## SrGd3YSi3O13 [P63]
r²SCAN+U ΔSCF, scaled to measurement results
E_abs(Ce³⁺, lowest 4f→5d): 3.86 eV
5d-to-4f radiative transition energy of trivalent cerium: 3.38 eV

## hexagonal LaSiO3F [P-62c]
r²SCAN+U ΔSCF, scaled to measurement results
remark: in a strongly distorted host
E_abs(Ce³⁺, lowest 4f→5d): 4.67 eV
5d-to-4f radiative transition energy of trivalent cerium: 4.07 eV

## SrCa2AlO4F [I4/mcm]
PBEsol ΔSCF, scaled to measurement results
E_abs(Ce³⁺, lowest 4f→5d): 3.14 eV
5d-to-4f radiative transition energy of trivalent cerium: 2.98 eV

## Ca3Sc2Si3O12 [Ia-3d]
r²SCAN+U ΔSCF, scaled to measurement results
E_abs(Ce³⁺, lowest 4f→5d): 2.68 eV
5d-to-4f radiative transition energy of trivalent cerium: 2.37 eV

## tetragonal NaLa(CN2)2 [I422]
r²SCAN+U ΔSCF, scaled to measurement results
E_abs(Ce³⁺, lowest 4f→5d): 3.15 eV
5d-to-4f radiative transition energy of trivalent cerium: 2.99 eV

## monoclinic LaGdSiO5 [P21/c]
PBEsol ΔSCF, scaled to measurement results
E_abs(Ce³⁺, lowest 4f→5d): 3.64 eV
5d-to-4f radiative transition energy of trivalent cerium: 3.09 eV

## LaAlBr6 [P-1]
r²SCAN+U ΔSCF, scaled to measurement results
E_abs(Ce³⁺, lowest 4f→5d): 3.55 eV
5d-to-4f radiative transition energy of trivalent cerium: 3.39 eV